DFT results

monoclinic MnZnMo2O8 (P2) (m/n superlattice, m = 1, n = 1) was studied in r2SCAN, where its formation energy equals -2.12 eV per atom. monoclinic CsAuCl4 (caesium tetrachloroaurate) (C2/c) was studied in r2SCAN (remark: doubtful), where its conduction-band effective mass equals 7.03 mₑ. triclinic ordered RhSn0.5Si0.5S (P-1) (m/n superlattice, m = 4, n = 4) was studied in r2SCAN, where its formation energy equals -0.58 eV per atom. Within r2SCAN, cubic MgVIrZn (F-43m) is found to have a median energy of optical excitations of 1.295 eV. Within LDA, monoclinic SnPbO2 (Pm) (m/n superlattice, m = 1, n = 1) is found to have a conduction-band effective mass of 0.30 mₑ. Heusler TiCo2Si was studied in RPA@PBEsol (remark: doubtful: it includes the strain energy of another functional's geometry), where its formation energy equals -0.56 eV per atom. Experimentally, it has a formation enthalpy of -245.6 kJ/mol, or -0.6364 eV/atom (powder, 298 K, high-temperature direct synthesis calorimetry). IrTeF (P3m1) was studied in HSE06+D3, where its calculated bandgap equals 1.54 eV. orthorhombic Ti4Ni3Pt3 (Amm2) (m/n superlattice, m = 1, n = 1) was studied in r2SCAN-L (remark: doubtful: it includes the strain energy of another functional's geometry), where its formation energy equals -0.64 eV per atom.